## perovskite cadmium hafnate(101) surface
DFT-r2SCAN results
surface energy: 1.4 J/m2

## θ-copper dialuminide
DFT-r2SCAN results
bulk modulus: 115 GPa
measured: bulk modulus 113.4 GPa (4.2 K, ultrasonic pulse-echo)

## Th3PN3 (space group R3m)
DFT-HSE06 results
calculated band gap: 2.0 eV

## Al2TeS2 (space group I4_1md)
r2SCAN+rVV10 results
volume: 25 Å³/atom

## Hf2TiO6 (hafnium titanium oxide) (space group P4_2/mnm)
DD-r2SCANH with spin-orbit coupling results
excess of the least direct gap over the band gap by DD-r2SCANH: 0.04 eV

## NaCl-type neodymium monoselenide
DFT-r2SCAN results
plasma energy in r2SCAN: 6.35 eV
resistivity at 300 K of a square wire 8 nm wide in r2SCAN: 41.3 μΩ cm
phonon-limited resistivity at 77 K by Ziman's formula: 6.67 μΩ cm
Drude lifetime of the electrons at 300 K in r2SCAN: 3.9 fs
rise of the phonon-limited resistivity with temperature at 300 K in r2SCAN: 0.342 % per K
ratio of the highest to the lowest resistivity by direction in r2SCAN: 1.00

## Zr3InN (zirconium indium nitride) (space group Cmcm)
r2SCAN, from the Fermi surface results
mean plasma frequency: 3.55 eV

## Na-Mg-Tl compound Na2MgTl (space group F-43m)
DFT-r2SCAN results
shear modulus: 13 GPa
Young's modulus: 33 GPa

## BaLaO (space group P4/nmm)
DFT-PBEsol results
largest atomic moment: 0.22 μB
magnetisation: 0.00 T
size of the spin polarisation at Fermi level: 0.00 %
lead of parallel spins over the best other order: -6 meV per magnetic atom

## Cu2SiSeS2 (space group Imm2)
DFT-HSE06 results
calculated least direct gap: 1.34 eV

## lanthanum copper oxysulfide (space group P4/nmm)
Boltzmann equation in r2SCAN results
mean width of the phonons, as a share of their frequency, at 300 K by the Boltzmann equation in r2SCAN: 13.51 %

## perovskite VYO3 (space group Pnma)
PBE0 results
calculated least direct gap: 3.19 eV
density: 5.57 g/cm³
energy above competing phases: -32 meV/atom
measured: band gap 1.5 eV (orthorhombic perovskite, G-type spin and C-type orbital order, single crystal, 10 K, reflectivity with Kramers-Kronig analysis)

## MoMn2B4 (space group Immm)
r2SCAN, from the optical spectrum results
plasma energy of the free electrons: 4.61 eV

## Ac-Cu compound Ac2Cu (space group C2/m)
r2SCAN+rVV10 results
net moment: 0.0 μB/atom

## Y-Mg-Zn compound YMgZn2 (space group Fm-3m), (110) slab
DFT-r2SCAN results
surface energy: 1.2 J/m2

## SrSCl (space group Immm)
r2SCAN+U results
net moment: 0.0 μB/atom

## Ti7Sn3O20 (titanium tin oxide) (space group Cmmm)
DFT-r2SCAN results
electronic permittivity: 5.93
lowest optical vibration at Γ: -77 cm⁻¹
highest vibration at Γ, with the longitudinal shift: 794 cm⁻¹

## In2V2O7 (indium vanadium oxide) (space group C2/m)
HSE06, on the structure from r2SCAN+U results
electronic permittivity: 5.41

## CsGaO2 (cesium gallium oxide) (space group Fd-3m), (110) slab
DFT-r2SCAN results
surface energy: 0.8 J/m2

## rhombohedral copper(I) ferrite
Boltzmann equation in r2SCAN+U results
share of the lattice thermal conductivity that is tunnelling between modes at 300 K by the Boltzmann equation in r2SCAN+U: 0.69 %
mean width of the phonons, as a share of their frequency, at 300 K by the Boltzmann equation in r2SCAN+U: 2.04 %

## ScIn3S6 (scandium indium sulfide) (space group R3)
AMSET (on r2SCAN's bands) results
mobility of electrons in the photodiode: 63.8 cm²/(V s)
mobility of holes in the photodiode: 12.8 cm²/(V s)

## Ta4W (space group I4/m)
r2SCAN+rVV10 results
shear modulus: 78 GPa
Young's modulus: 210 GPa
measured: Ta0.8W0.2 (alloy, Im-3m): Young's modulus 269 GPa (polycrystal, powder metallurgy, read from smoothed curve)

## CaMnO2Cl (space group C2/m)
DFT-r2SCAN results
density: 3.35 g/cm³
energy above competing phases: 10 meV/atom
cohesive energy: 5.02 eV/atom

## RbCuHfSe3 (rubidium copper hafnium selenide) (space group P2_1/m)
DFT-r2SCAN results
density: 5.96 g/cm³
energy above competing phases: -61 meV/atom
cohesive energy: 4.40 eV/atom